DFT results

| formula | space group | case | method | remark | result | expt. |
|---|---|---|---|---|---|---|
| PdNi3Ag2Sn2 | Pm | +0.75% biaxial strain in the (010) plane | revTPSS | - | N(E) within ~0.2 eV of EF 0.588 states/eV per atom | - |
| BaTi2SnO6 | P4/mmm | - | MACE-MPA-0+D3(BJ) (machine-learned potential) | - | C44 76.98 GPa; Poisson's ratio (Voigt–Reuss–Hill average) 0.294; longitudinal sound velocity vl (polycrystalline) 7.071 km/s; aggregate shear-wave velocity VS 3.817 km/s; elastic Debye temperature θD 546.3 K | - |
| Cu2InGaO4 | P-6m2 | +1.5% uniaxial strain along [0001], other dimensions held | SevenNet-l3i5+D3(BJ) (machine-learned potential) | without LO-TO splitting | maximum zone-center phonon frequency (no LO-TO splitting) 678 cm-1 | - |
| SnSSe | I212121 | - | MACE-MPA-0+D3(BJ) (machine-learned potential) | - | mean atomic volume 27.9 A^3/atom | - |
| ZnNb2Se6 | P42/mnm | at 4 GPa | DFT (PBE) | - | N(E) within ~0.4 eV of EF 0.476 states/eV per atom | - |
| GaB3N4 | C2/m | - | rev-vdW-DF2 | - | hole eff. mass (directional harmonic avg.) 0.810 m0 | - |
| LaB2O4Cl | P-1 | - | DFT-LDA | doubtful | hole eff. mass (directional harmonic avg.) 2.434 m0 | - |
| lead tungstate | I41/amd | - | DFT (r2SCAN) | - | B0 71 GPa | PbWO4 (scheelite type, I41/a): bulk modulus = 64 GPa (298 K, K' fixed at 4) |
| LiSi2N3 | Cmc21 | - | DFT (PBEsol) | - | mean atomic volume 9.7 A^3/atom | - |
| galena (lead sulfide) | - | - | B3PW91 | - | computed minimum vertical band gap 1.347 eV | smallest direct gap = 0.41 eV (rocksalt, 300 K, direct) |
| ordered In0.375Al0.625P | Cm | - | optB88-vdW | doubtful: it includes the strain energy of another functional's geometry | enthalpy of formation -0.54 eV atom⁻¹ | - |
| calcium hexaboride | Pm-3m | +2.4% biaxial strain in the (110) plane | r2SCAN+rVV10 | - | strain energy per atom 10.53 meV/atom; mean in-plane stress (negative in compression) 6.717 GPa | - |
| NiAlF5 | C2/m | +1.6% biaxial strain in the (001) plane, other dimensions held | PBEsol+U | - | highest spin moment of any atom 1.815 μB; strain energy per atom 5.217 meV/atom; mean in-plane stress (negative in compression) 4.356 GPa | - |
| L12 Ni3Pd | Pm-3m | no spin | DFT (r2SCAN) | doubtful: the average over energy may be far from the value at the Fermi level itself, and can even change the other way | N(E) within ~0.2 eV of EF 2.701 states/eV per atom | - |
| wurtzite CuI | P63mc | +0.8% uniaxial strain along [0001] | DFT (PBE) | - | lattice parameter along the a axis 4.279 Å; unit-cell parameter c 7.115 Å; calculated density 5.606 g/cm3; average nearest-neighbour interatomic distance 2.636 Å; shortest bond length from I to its first coordination sphere 2.636 Å; maximum first-shell I–neighbour separation r_max 2.638 Å | unstrained CuI (F-43m): density = 5.63 g/cm³ (298 K); unstrained CuI (wurtzite, P63mc): a = 4.31 Å (298 K) |
| In2PAs | P3m1 | - | PET-OMat-S+D3(BJ) (machine-learned potential) | - | Hill shear modulus 27.37 GPa; E_Hill 70.91 GPa; C11 96.47 GPa; C12 44.17 GPa; C13 30.63 GPa; C33 116.7 GPa | - |
| diiron silicide | P63/mmc | - | PET-OMat-S (machine-learned potential) | - | mean atomic volume 11.3 A^3/atom | - |
| TiTaSi4 | F222 | +1% biaxial strain in the (010) plane | DFT (r2SCAN) | - | maximum first-shell Si–neighbour separation r_max 3.267 Å; ε⊥ (normal to the (010) plane) -0.277 % | - |
| Ba2TiRuO6 | Pmm2 | - | DFT (PBE) | - | magnetization M 0.06 μB per atom | - |
| NaYSn2O6 | P4/mmm | - | SevenNet-l3i5 (machine-learned potential) | - | B0 153 GPa | - |
| w-aluminum nitride | - | +3% uniaxial strain along [11-20], other dimensions held | DFT (PBE) | - | hole eff. mass (directional harmonic avg.) 0.642 m0 | - |
| rhombohedral aluminum carbide | R-3m | -1.5% biaxial strain in the (0001) plane | DFT (r2SCAN) | - | mean atomic volume 11.1 A^3/atom | unstrained Al4C3 (R-3m): volume = 11.42 Å³/atom (diffraction) |
| Na2Hf3Cl8 | R3m | - | DFT (PBEsol) | - | CBM effective mass 0.90 m0 | - |
| InB3Sb4 | P-43m | - | DFT (PBEsol) | - | mean atomic volume 21.6 A^3/atom | - |
| tellurium | C2/m | - | PBE+D3(BJ) | - | shortest interatomic distance involving Te 3.122 Å | - |
| InAl2GaO6 | R3 | +1% biaxial strain in the (0001) plane | PBE+D3 | - | CBM effective mass 0.29 m0 | - |
| ordered SnS1.25Se0.75 | Cm | - | DFT (PBE) | doubtful | hole eff. mass (directional harmonic avg.) 0.682 m0 | - |
| alpha-quartz silica | P3221 | -3.6% uniaxial strain along [0001], other dimensions held | DFT (PBE) | - | strain energy per atom 5.609 meV/atom; tension-positive uniaxial stress -3.381 GPa | - |
| Au2CuInSb | P3m1 | - | DFT (r2SCAN) | - | N(E) within ~0.2 eV of EF 0.329 states/eV per atom | - |
| cubic SrNbO3 | - | -1% uniaxial strain along [110] | PET-OMAD-S (machine-learned potential) | - | minimum optical phonon frequency ω_min at the Γ point (imaginary modes negative) 70.15 cm-1 | - |
| CoPd2NiAl4 | I4mm | - | SevenNet-l3i5 (machine-learned potential) | - | C44 54.18 GPa; Poisson's ratio (Voigt–Reuss–Hill average) 0.401; longitudinal sound velocity vl (polycrystalline) 5.298 km/s; aggregate shear-wave velocity VS 2.152 km/s; elastic Debye temperature θD 306.4 K | - |
| TiVMn2B2 | Fmm2 | - | DFT (PBEsol) | - | enthalpy of formation -0.51 eV atom⁻¹ | - |